Computed values

| compound | symmetry | case | theory | ΔHf [eV per atom] | experimental value |
|---|---|---|---|---|---|
| hexagonal K6HgS4 | P63mc | - | HSEsol | -1.09 | - |
| tetragonal Li5Co2Al3 | P4/mmm | - | GGA-PBE | -0.26 | - |
| CoPt3O4 | C2/m | - | r2SCAN+U | -0.72 | - |
| trigonal LiHgZr2Te4 | P-3m1 | - | r²SCAN | -0.94 | - |
| monoclinic NbP2 (niobium diphosphide) | C2/m | - | r²SCAN | -0.77 | - |
| orthorhombic ClF5 (chlorine(V) fluoride) | Pnma | no spin | r²SCAN | -0.67 | - |
| tetragonal Ba3Co2Si2F4 | I4/mmm | - | r²SCAN | -2.42 | - |
| orthorhombic KOH·5H2O | Cmm2 | - | r2SCAN+rVV10 | -1.14 | - |
| orthorhombic KCo2Se2 | Pnma | - | r2SCAN+rVV10 | -0.49 | - |
| monoclinic Au2ReCl6 | C2/m | - | r2SCAN+rVV10 | -0.59 | - |
| monoclinic Li2GeAs2 | C2/c | - | r²SCAN | -0.43 | - |
| orthorhombic Hf2IrGe | Pmn21 | - | r²SCAN | -0.91 | - |
| orthorhombic PON (phosphoryl nitride) | Pmn21 | - | r²SCAN | -1.04 | PON (alloy, I-42d): formation enthalpy = -371.7 kJ/mol (298 K, high-temperature solution calorimetry in sodium molybdate melt) |
| RbIO4 | I41/amd | - | r²SCAN | -0.70 | - |
| IrTa3S6 | P6322 | - | r²SCAN | -1.07 | - |
| monoclinic MnV2O6 (manganese(II) metavanadate) | C2/m | - | r2SCAN+U | -2.28 | - |
| hexagonal ZrNi2Zn3 | P6/mmm | - | r²SCAN | -0.29 | - |
| Co7O12 | R-3 | - | r2SCAN+rVV10 | -1.25 | - |
| hexagonal V3Re4B3 | P63mc | - | r²SCAN | -0.46 | - |
| cubic NaRh2O4 | Fd-3m | - | r²SCAN | -1.15 | - |
| trigonal Li2MgS2 | P3m1 | - | r2SCANh | -1.54 | - |
| Ag3AsCl6 | P21 | - | r²SCAN | -0.70 | - |
| ZrAuIn | F-43m | - | r²SCAN | -0.62 | - |
| triclinic K3Hg2In3O8 | P-1 | - | r²SCAN | -1.46 | - |
| monoclinic CuVO4 | C2/c | - | r²SCAN | -1.60 | - |
| orthorhombic Ca2OsC | Immm | - | r2SCAN+rVV10 | 0.06 | - |
| tetragonal Sr4MnBi3O | P4/nmm | - | r²SCAN | -1.26 | - |
| orthorhombic SiO(OH)F | P212121 | - | r2SCAN+rVV10 | -2.52 | - |
| double perovskite Sr2NiIrO6 | P21/c | - | r2SCAN+U | -2.01 | - |
| tetragonal MgNi2F6 | P42/mnm | - | r²SCAN | -2.78 | - |
| Na2CuBe3As3 | Imm2 | - | r2SCAN+rVV10 | -0.31 | - |
| monoclinic BaBi2O4 | C2/m | - | r²SCAN | -1.74 | - |